Computed values

HSE06 gives copper titanium selenide (Cu₄TiSe₄) (P4̄3m, No. 215) a calculated bandgap energy of 2.17 eV. In experiments on it, the smallest direct gap is 1.35 eV (cubic, Cu-disordered, powder, UV-Vis spectrophotometry).
r²SCAN+U predicts that tungsten molybdenum oxide (WMoO₃) (R3c, No. 161) has a calculated bandgap energy of 2.47 eV.
r²SCANh gives tricalcium tungstate (P2₁/c, No. 14) a calculated bandgap energy of 4.51 eV. Measurements on it find a band gap of 3.6 eV (powder, diffuse reflectance).
HSE06 gives aluminum rhodium oxide (AlRhO₃) (R3m, No. 160) a calculated bandgap energy of 3.83 eV.
HSE06 gives KB₁₈N₁₈(N₃) (Pm, No. 6) a calculated bandgap energy of 4.72 eV.
r²SCAN+rVV10 predicts that tantalum diantimonide (C2/m, No. 12) has a calculated bandgap energy of 0.00 eV. When it is measured, the band gap is 0 eV (a metal, no gap).
r²SCAN+U gives Na5NiO4 (Pbca) a calculated bandgap energy of 2.08 eV.
r2SCAN gives tungsten boride (W₃B₅) (R32, No. 155) a calculated bandgap energy of 0.00 eV.
HSE06 gives HgS (C2/c) a calculated bandgap energy of 2.29 eV. Measurements on HgS (P3221) find a band gap of 2.0 eV.
HSEsol predicts that trifluorosulfonium tetrafluoroborate (R3, No. 146) has a calculated bandgap energy of 8.02 eV.
HSE06 gives barium aluminum antimonide (Ba₃Al₂Sb₄) (C2/c, No. 15) a calculated bandgap energy of 1.26 eV.
HSE06 gives alpha-tellurium(IV) oxide (P4₁2₁2, No. 92) a calculated bandgap energy of 4.16 eV. As measured, it has a band gap of 3.58 eV (powder, 295 K, diffuse reflectance).
HSE06 predicts that zinc thorium nitride (ZnThN₂) (Cm, No. 8) has a calculated bandgap energy of 2.93 eV.
HSE06 predicts that LuYInSbO₇ (Imma, No. 74) has a calculated bandgap energy of 3.91 eV.
PBEsol gives Be₃BN (R3̄m, No. 166) a calculated bandgap energy of 0.00 eV.
HSE06 predicts that calcium tantalum oxide (CaTa₂O₄) (Pbcm, No. 57) has a calculated bandgap energy of 2.13 eV.